DFT results

Crystal; Symmetry; Functional; Result; measured
(100) Ag3ZrTe4 surface; Pm; r2SCAN; surface energy per unit area 0.14 J/m2; -
Cs2WSe4; Pnma; r2SCAN+rVV10; magnetization M 0.00 μB/atom; -
Ca5Al2; R-3m; r2SCAN; "G 19 GPa; Young modulus 46 GPa"; -
BaSr3Si4O12; C2; the RPA on formation and cohesion (on r2SCAN's orbitals); "RPA formation energy -3.24 eV per atom; RPA atomization energy per atom 5.92 eV per atom"; -
Mg2V2O7; C2/m; r2SCAN; atomic volume 12.0 Å³ per atom; Mg2V2O7 (P-1): volume 12.13 Å³/atom (diffraction)
KBaP3O9·3H2O; P-1; r2SCAN0; calculated band-gap energy 8.31 eV; -
CsHS2O7; P-1; r2SCAN+rVV10; "D_calc 3.10 g/cm3; energy relative to competing phases -12 meV/atom; cohesive energy of the solid 4.22 eV per atom"; -
LuHf2N; Cmmm; r2SCAN; "D_calc 12.21 g/cm3; energy relative to competing phases 95 meV/atom; cohesive energy of the solid 6.41 eV per atom; D(EF) 0.75 per eV per atom"; -